DFT results

Tersoff (force field) gives 15R-SiC (R3m) (-0.75% biaxial strain in the (0001) plane) a total energy per atom referenced to zero strain of 2.204 meV per atom and an avg. in-plane stress (+ = tension) of -4.591 GPa.

DFT (PBE) predicts that TiZrSr$_{2}$O$_{6}$ (Amm2) (remark: doubtful: it includes the strain energy of another functional's geometry) has an E$_{f}$ of -3.18 eV/atom.

DFT-LDA predicts that scheelite-type RbTcO4 (I41/a) has a volume per atom of 16.5 Å3/atom. In the lab, it shows a volume of 18.70 Å³/atom (diffraction).

DFT (PBE) predicts that wurtzite gallium monoarsenide (P6$_{3}$mc) has a bulk modulus B$_{0}$ of 61 GPa. Experimentally, GaAs (zincblende, F-43m) has a bulk modulus of 75.4 GPa.

DFT-LDA predicts that TiHfPb$_{2}$O$_{6}$ (P4/mmm) (remark: doubtful) has a conduction-band effective mass of 0.72 m0.

DFT (PBE) gives ordered Ge$_{0.9}$Si$_{0.1}$ (R3m) a min. optical phonon freq. at Γ (imag. as negative) of 45.24 cm-1.

DFT (PBE) gives Mg2InAl3O8 (R-3m) (remark: doubtful) a direction-averaged hole mass m$_{h}$ (harmonic mean) of 1.797 m0.

PET-OMat-S (machine-learned potential) gives Co$_{6}$WTi (P$\bar{6}$m2) an isotropic shear modulus μ (Hill approximation) of 114.8 GPa, a polycrystalline Young's modulus (Hill) of 293.2 GPa, a C$_{11}$ of 387.6 GPa, a C$_{12}$ of 151.8 GPa, a C$_{13}$ of 120.3 GPa and a C$_{33}$ of 408.5 GPa.

PET-OMAD-S (machine-learned potential) gives ordered Sn$_{0.1}$Si$_{0.4}$Ge$_{0.5}$ (I$\bar{4}$m2) a bulk modulus B$_{0}$ of 69 GPa.

PBE+D3(BJ) gives 2H-tungsten(IV) selenide (+2% biaxial strain parallel to (0001)) (remark: without LO-TO splitting) a highest phonon wavenumber at q = 0 (without LO–TO splitting) of 301 cm-1. As measured, unstrained WSe2 (P63/mmc) has a highest zone-centre phonon of 310 cm⁻¹ (resonant Raman scattering).

SevenNet-l3i5 (machine-learned potential) gives Be$_{2}$KBO$_{3}$H$_{2}$ (R32) an E$_{f}$ of -1.75 eV/atom.

DFT (PBE) predicts that rock-salt argentous fluoride (Fm$\bar{3}$m) has a volume per atom of 15.8 Å3/atom. As measured, it has a volume of 14.89 Å³/atom (diffraction).

RPBE gives Ruddlesden-Popper dibarium stannate (I4/mmm) a volume per atom of 17.7 Å3/atom. As measured, it has a volume of 16.17 Å³/atom (diffraction).

r2SCAN meta-GGA gives Sn$_{2}$Zn$_{4}$SiGeO$_{12}$ (R3) (P = 10 GPa) a conduction-band effective mass of 0.27 m0.

DFT (PBEsol) predicts that θ-aluminum(III) oxide (C2/m) (biaxially strained by +1.6% in the (001) plane, cell otherwise fixed) has a mean NN distance of 1.807 Å, a minimum first-shell distance around O of 1.771 Å and a first-shell O bond distance (max.) of 2.032 Å.

B3LYP predicts that ordered Sn$_{0.5625}$Si$_{0.4375}$ (Cm) (biaxially strained by +3.6% in the (001) plane, cell otherwise fixed) has a computed minimum direct energy gap of 0.549 eV.